| compound | symmetry | case | lab value | theory | remark | result |
|---|---|---|---|---|---|---|
| Ba2PtAu | Amm2 | - | - | PET-OMat-S (machine-learned potential) | without LO-TO splitting | top optical phonon 103 cm-1 |
| Ca₂Sb₂O₇ (calcium pyroantimonate) | #2 | - | - | r²SCAN | - | computed smallest direct gap 3.007 eV |
| In₃Rh₂ | #164 | uniaxial strain ∥ [0001]: -2.4%, transverse dimensions constant | - | HISS | without LO-TO splitting | top optical phonon 225 cm-1 |
| t-hafnium(IV) oxide | - | external pressure of 2.5 GPa | HfO2 (PbCl2 type, Pnma) at ambient pressure: bulk modulus 340 GPa | PET-OMAD-S (machine-learned potential) | - | bulk modulus 196 GPa |
| WPd3 | P63/mmc | - | - | DFT-LDA | - | density of states within about 0.2 eV of the Fermi level 0.742 states/eV per atom |
| Cr₂O₆Sr₃ | #139 | - | - | PET-OMat-S (machine-learned potential) | - | volume 14.2 Å³/atom |
| AgAs₄Ba₄Li₃ | #44 | - | - | GGA-PBEsol | - | bulk modulus 42 GPa |
| AlF₆Y | #225 | ε_biax = +3% in the (001) plane, all other strains zero | - | BLYP | without LO-TO splitting | top optical phonon 576 cm-1 |
| MgZn2S3 | I-4m2 | at 3 GPa | - | GGA-PBEsol | - | lowest optical phonon at the zone centre (negative if imaginary) 79.28 cm⁻¹; mean lattice thermal conductivity at 300 K 15.30 W/(m K); lattice thermal conductivity across the c axis at 300 K 17.39 W/(m K); mean lattice thermal conductivity at 300 K with a single isotope of each element 15.94 W/(m K) |
| Mo₂SSe₂Te | #6 | - | - | LDA (VWN) | doubtful | mean electron mass 0.64 m_e |
| Y2MoO2 | I4/mmm | - | - | GGA-PBEsol | not the ground state; doubtful | spin polarisation near the Fermi level -59.85 % |
| AlAs₂BaO₈ | #164 | fixed BaAlP₂O₈ cell | - | GGA-PBEsol | - | density of states within about 0.4 eV of the Fermi level 0.534 states/eV per atom |
| ordered CuS₀.₅Te₀.₅ | #115 | - | - | HSE | - | density of states within about 0.2 eV of the Fermi level 0.450 states/eV per atom; mean Fermi velocity 6.036 10⁵ m/s; shear modulus (Hill average) 15.79 GPa; Young's modulus (Hill average) 44.09 GPa; elastic constant C11 95.96 GPa; elastic constant C12 48.71 GPa |
| C₃Nb₂Ta₄ | #156 | - | - | PET-OMAD-S (machine-learned potential) | - | shear modulus (Hill average) 95.08 GPa; Young's modulus (Hill average) 248.9 GPa; elastic constant C11 396.9 GPa; elastic constant C12 112.0 GPa; elastic constant C13 137.2 GPa; elastic constant C33 387.1 GPa |
| BaO₃P | #225 | - | - | DFT-LDA | - | energy of formation -2.42 eV/atom |
| LaRhSn₃ | #107 | - | - | r²SCAN | without LO-TO splitting | top optical phonon 227 cm-1 |
| Ca₂Ru | #225 | - | - | SCAN | - | density of states within about 0.2 eV of the Fermi level 0.758 states/eV per atom; mean Fermi velocity 2.107 10⁵ m/s |
| Pb4ZnS3Se2 | I4mm | - | - | HSE | - | energy of formation -0.54 eV/atom |
| BeCd₄S₅ | #82 | external pressure of 2 GPa | - | HISS+SOC | - | computed band gap 3.14 eV |
| ordered Zn₀.₇₅Hg₀.₂₅Se | #38 | - | - | Stillinger-Weber (force field) | - | highest zone-centre vibration of the computed cell 365.6 cm⁻¹; energy of mixing from HgSe and ZnSe in the P42/mnm structure 8.568 meV/atom |
| NaMnCl3 | R-3 | -1.5% biaxial strain in the (11-20) plane | - | SevenNet-l3i5 (machine-learned potential) | without LO-TO splitting | top optical phonon 241 cm-1 |
| K2MgH3F | Immm | -1% biaxial strain in the (001) plane | - | PET-MAD-S 1.6 (machine-learned potential) | - | volume 15.2 Å³/atom |
| AlCu | #67 | - | AlCu (C2/m): volume 14.03 Å³/atom (diffraction) | EAM (force field) | - | volume 14.6 Å³/atom |
| Ba₂ClO₃Sc | #129 | - | - | r²SCAN | - | static permittivity 16.2 |
| GaMgPt₆ | #123 | - | - | HSE | - | energy of formation -0.64 eV/atom |
| rock-salt beryllium monoxide | - | - | BeO (P63mc): band gap 10.4 eV | HISS+SOC | - | computed band gap 11.70 eV |
| CuSScSe | #156 | - | - | DFT-LDA | - | computed smallest direct gap 1.164 eV |
| SrCoCu2O4 | P4/mmm | - | - | GGA-PBEsol | - | energy of formation -1.20 eV/atom |
| ordered Sn₀.₄Si₀.₁Ge₀.₅ | #44 | - | - | GGA-PBEsol | - | lowest optical phonon at the zone centre (negative if imaginary) 35.24 cm⁻¹ |
| Au₂CuHf | #123 | - | - | GGA-PBEsol | without LO-TO splitting | top optical phonon 171 cm-1 |
| CInPt₃ | #221 | - | - | SevenNet-l3i5 (machine-learned potential) | - | lowest optical phonon at the zone centre (negative if imaginary) -336.3 cm⁻¹ |
| SnZn | #12 | - | - | HSE | doubtful: differences from other cells or methods may come from unequal k-meshes, smearings or other settings | density of states within about 0.2 eV of the Fermi level 0.348 states/eV per atom; mean Fermi velocity 13.74 10⁵ m/s |